Sn$_{2}$GeSeTe$_{2}$ (#156), Sb$_{Sn}$ (next to 6 Te), sublattice concentration 1/8
functional: GGA-PBEsol
unit cell dimension a: 4.255 Å
c-axis length: 10.68 Å
average bond length at the dopant site (6 nearest neighbors): 3.127 Å
ΔV/V (per-atom volumes): -0.081 %

Al$_{12}$W (#204)
functional: GGA-PBEsol
unit cell dimension a: 7.546 Å
density ρ: 3.924 g cm⁻³
average distance from each atom to its closest neighbor: 2.719 Å
min. internuclear distance: 2.719 Å
measured: a = 7.58 Å (Al12W type), density = 3.88 g/cm³ (cubic)

GaInO$_{3}$ (#155), Mo$_{In}$, sublattice concentration 1/8
functional: GGA-PBEsol
unit cell dimension a: 5.280 Å
c-axis length: 13.88 Å
average bond length at the dopant site (6 nearest neighbors): 2.102 Å
ΔV/V (per-atom volumes): -0.408 %

ZnMgGeO$_{4}$ (#12), N$_{O}$ (site 1 of 3), x_N = 4.17%
functional: GGA-PBE
unit cell dimension a: 10.44 Å
b-axis length: 6.140 Å
c-axis length: 5.046 Å
average nearest-neighbor distance at the doped site: 1.788 Å
ΔV/V (per-atom volumes): 0.183 %

1T-TaS$_{2}$
functional: PBE+D3(BJ)
unit cell dimension a: 3.329 Å
c-axis length: 5.773 Å
measured: a = 3.346, c = 5.86 Å (α, CdI2 type (C6), X-ray diffraction)

Cd2ZnS2Se (Imm2)
functional: GGA-PBEsol
unit cell dimension a: 4.069 Å
b-axis length: 12.16 Å
c-axis length: 5.795 Å
density ρ: 5.020 g cm⁻³
average distance from each atom to its closest neighbor: 2.410 Å
min. internuclear distance: 2.318 Å

PdNi (R-3m), In substituting for Pd, 25% In
functional: GGA-PBEsol
unit cell dimension a: 2.682 Å
c-axis length: 12.71 Å
average bond length at the dopant site (12 nearest neighbors): 2.653 Å
ΔV/V (per-atom volumes): 3.944 %

W$_{2}$S$_{3}$Se (#156), Bi$_{W}$ (next to 6 S), sublattice concentration 1/8
functional: PBE+D3(BJ)
unit cell dimension a: 3.293 Å
c-axis length: 12.10 Å
average bond length at the dopant site (6 nearest neighbors): 2.633 Å
ΔV/V (per-atom volumes): 5.290 %

TlCl (#63), Br$_{Cl}$, sublattice concentration 1/12
functional: r²SCAN
unit cell dimension a: 4.246 Å
b-axis length: 12.16 Å
c-axis length: 4.794 Å
average bond length at the dopant site (5 nearest neighbors): 3.256 Å
ΔV/V (per-atom volumes): 1.017 %

Mo$_{2}$SSe$_{2}$Te (#156)
functional: r2SCAN+D3(BJ)
unit cell dimension a: 3.324 Å
c-axis length: 13.09 Å

argutite (GeO$_{2}$), Ga$_{Ge}$, sublattice concentration 1/8
functional: LDA
unit cell dimension a: 4.402 Å
c-axis length: 2.877 Å
average bond length at the dopant site (6 nearest neighbors): 1.935 Å
ΔV/V (per-atom volumes): 1.199 %

LiGeNbO$_{5}$ (#62)
functional: GGA-PBE
unit cell dimension a: 7.860 Å
b-axis length: 6.770 Å
c-axis length: 7.606 Å
density ρ: 4.143 g cm⁻³
average distance from each atom to its closest neighbor: 1.811 Å
avg. distance from Nb to its 5 NNs: 1.959 Å
measured: a = 7.738, b = 6.706, c = 7.512 Å (diffraction, on the paper's own axes)

TiZr$_{2}$Hf$_{2}$N$_{5}$ (#160)
functional: r²SCAN
unit cell dimension a: 3.183 Å
c-axis length: 38.95 Å

MoSiC2 (P3m1), N substituting for C (site 4 of 6), 1 in 24
functional: GGA-PBEsol
unit cell dimension a: 3.081 Å
c-axis length: 16.67 Å
average bond length at the dopant site (4 nearest neighbors): 1.993 Å
ΔV/V (per-atom volumes): -0.391 %

Fe$_{3}$Mn$_{3}$Si$_{2}$ (#160), Al$_{Si}$ (next to 6 Fe and 2 Mn), sublattice concentration 1/8
functional: GGA-PBE
remark: doubtful
unit cell dimension a: 3.970 Å
c-axis length: 19.51 Å
average bond length at the dopant site (8 nearest neighbors): 2.478 Å
ΔV/V (per-atom volumes): 0.878 %

Cu$_{3}$MgS$_{2}$Se$_{2}$ (#156), Ga$_{Mg}$, sublattice concentration 1/4
functional: r²SCAN
unit cell dimension a: 3.795 Å
c-axis length: 12.71 Å
average bond length at the dopant site (4 nearest neighbors): 2.294 Å
ΔV/V (per-atom volumes): -0.749 %

wurtzite CdS (#186)
functional: GGA-PBEsol
unit cell dimension a: 4.130 Å
c-axis length: 6.720 Å
measured: a = 4.137, c = 6.717 Å (wurtzite)

ZnSiN$_{2}$ (#166), Al$_{Zn}$, sublattice concentration 1/7
functional: GGA-PBEsol
unit cell dimension a: 2.837 Å
c-axis length: 14.78 Å
average bond length at the dopant site (6 nearest neighbors): 2.114 Å
ΔV/V (per-atom volumes): 0.391 %

W$_{4}$SSe$_{7}$ (#156)
functional: PBE+D3(BJ)
unit cell dimension a: 3.264 Å
c-axis length: 25.42 Å

Ca4AlBi (P4mm), Y substituting for Ca (5-fold site), 1 in 16
functional: GGA-PBE
unit cell dimension a: 4.807 Å
c-axis length: 8.518 Å
average bond length at the dopant site (5 nearest neighbors): 3.371 Å
ΔV/V (per-atom volumes): -1.691 %

SnKCsCl$_{6}$ (#216)
functional: GGA-PBE
unit cell dimension a: 10.47 Å
density ρ: 2.911 g cm⁻³
average distance from each atom to its closest neighbor: 2.745 Å
min. internuclear distance: 2.471 Å

PbGe (F-43m), As substituting for Ge, 1 in 16
functional: GGA-PBE
unit cell dimension a: 6.455 Å
average bond length at the dopant site (4 nearest neighbors): 2.841 Å
ΔV/V (per-atom volumes): 0.731 %

Al$_{2}$In$_{3}$AsP$_{4}$ (#1), Cd$_{In}$ (site 1 of 3), sublattice concentration 1/9
functional: GGA-PBE
unit cell dimension a: 4.096 Å
b-axis length: 5.822 Å
c-axis length: 10.87 Å
average bond length at the dopant site (4 nearest neighbors): 2.572 Å
ΔV/V (per-atom volumes): -0.189 %

MoWTe$_{4}$ (#12)
functional: rev-vdW-DF2
unit cell dimension a: 28.82 Å
b-axis length: 3.536 Å
c-axis length: 6.125 Å
density ρ: 8.606 g cm⁻³
average distance from each atom to its closest neighbor: 2.733 Å
β angle of the conventional unit cell: 102.3 deg

ZrSSe (#156)
functional: PBE+D3(BJ)
unit cell dimension a: 3.680 Å
c-axis length: 5.868 Å
density ρ: 4.879 g cm⁻³
average distance from each atom to its closest neighbor: 2.595 Å
mean layer spacing: 5.868 Å

Ga$_{2}$In$_{2}$Se$_{3}$Te (#156)
functional: PBE+D3(BJ)
unit cell dimension a: 3.966 Å
c-axis length: 16.61 Å

NbTa$_{4}$C$_{5}$ (#12)
functional: r²SCAN
unit cell dimension a: 10.49 Å
b-axis length: 3.161 Å
c-axis length: 7.746 Å

InGaAlAs3 (Pmm2)
functional: LDA
unit cell dimension a: 4.071 Å
b-axis length: 12.21 Å
c-axis length: 5.751 Å

cubic ReO$_{3}$ (#221), Cl$_{O}$, sublattice concentration 1/24
functional: r²SCAN
unit cell dimension a: 3.760 Å
average bond length at the dopant site (2 nearest neighbors): 2.322 Å
ΔV/V (per-atom volumes): -0.438 %

hcp Zr
functional: GGA-PBEsol
unit cell dimension a: 3.184 Å
c-axis length: 5.122 Å
density ρ: 6.736 g cm⁻³
average distance from each atom to its closest neighbor: 3.153 Å
avg. distance from Zr to its 12 NNs: 3.168 Å
measured: a = 3.23, c = 5.14 Å (hcp, 298 K), density = 6.51 g/cm³ (hcp, 293 K)

ZrHfCN (#160), with +2% equibiaxial strain applied parallel to (0001)
functional: GGA-PBE
unit cell dimension a: 3.335 Å
c-axis length: 15.85 Å

HfZrSi2 (Pmc21)
functional: GGA-PBE
unit cell dimension a: 3.797 Å
b-axis length: 5.285 Å
c-axis length: 6.957 Å
density ρ: 7.754 g cm⁻³
average distance from each atom to its closest neighbor: 2.600 Å
min. internuclear distance: 2.474 Å